{"formula": "ordered Ta0.5Nb0.5VSe5", "sg": "No. 8", "xc": "r²SCAN+rVV10", "harmonic mean of the directional hole effective masses [m0]": 1.385}
{"formula": "(010)-oriented columbite TiO2 surface", "case": "11.0 Å thick layer", "xc": "PBEsol", "calculated band gap Eg [eV]": 2.7, "observed": "TiO2 (Pbcn): optical gap = 3.18 eV (nanostructure, roughly, taken as an indirect gap, at an unstated temperature, by EELS and diffuse reflectance, on a nanocrystalline powder)"}
{"formula": "SnPbSi3Ge5", "sg": "No. 8", "xc": "LAK", "atomic volume [Å³/atom]": 26}
{"formula": "(010)-oriented MgCd2SeTe2 surface", "sg": "No. 8", "case": "11.2 Å thick layer", "xc": "PBE", "remark": "doubtful: it includes the strain energy of another functional's geometry", "surface energy per unit area [J/m^2]": 0.3}
{"formula": "(100)-oriented CoNiAl2 surface", "sg": "No. 139", "case": "6.1 Å thick layer", "xc": "PBE", "surface energy per unit area [J/m^2]": 1.8}
{"formula": "ordered Hg0.5Zn0.5Te", "sg": "No. 156", "xc": "MS2", "calculated electronic gap between occupied and empty levels [eV]": 0.000}
{"formula": "Sn2ReWS8", "case": "two-dimensional crystal", "xc": "rev-vdW-DF2", "formation enthalpy [eV per atom]": -0.3}
{"formula": "(110)-oriented ordered Hf0.5Zr0.5O2 surface", "sg": "No. 88", "case": "5.4 Å thick layer", "xc": "PET-MAD-S 1.6 (machine-learned potential)", "surface energy per unit area [J/m^2]": 1.9}
{"formula": "NbSnS4", "sg": "No. 10", "case": "two-dimensional crystal, 4L", "xc": "r²SCAN+D3(BJ)", "E_vac − EF [eV]": 5.8}
{"formula": "Si2CO6", "sg": "No. 5", "case": "neutral antisite Si on the C sublattice (Si_{C}), 36-atom supercell, referenced to the pure elements", "xc": "PBE+D3(BJ)", "remark": "doubtful: it includes the strain energy of another functional's geometry", "E_f [eV]": -4.9}
{"formula": "(010)-oriented ordered Sc0.8In0.2N surface", "sg": "No. 71", "case": "9.0 Å thick layer", "xc": "r2SCAN", "CBM depth below vacuum [eV]": 2.9}
{"formula": "Cu2AlN2I", "sg": "No. 119", "xc": "PET-OMAD-S (machine-learned potential)", "C44 [GPa]": 27.98}
{"formula": "NaHg2", "case": "slab model of the (10-10) surface, thickness ≈ 14 Å, In substituted for the outermost Hg", "xc": "revPBE", "density of electronic states g(E) within roughly 0.2 eV on either side of the Fermi level [states/eV per atom]": 0.477}
{"formula": "Ge3Si3N8", "sg": "P-6", "case": "Al substituting for Ge, 16.7% Al", "xc": "RPBE+D3(BJ)", "remark": "doubtful: the moment doesn't fit the electron count, so bands are partly filled on this k-mesh", "net spin magnetic moment per cell [μ_B]": 0.765, "maximum local spin moment [μ_B]": 0.293}
{"formula": "1T-SnSSe", "case": "two-dimensional crystal, 2L", "xc": "vdW-DF2", "calculated band gap Eg [eV]": 0.8, "observed": "SnSSe (alloy, P-3m1): band gap = 1.59 eV (nanostructure, diffuse reflectance)"}
{"formula": "(010)-oriented MnFeCo2 surface", "sg": "No. 71", "case": "4.1 Å thick layer", "xc": "PBE", "remark": "doubtful", "density of electronic states g(E) within roughly 0.2 eV on either side of the Fermi level [states/eV per atom]": 0.953}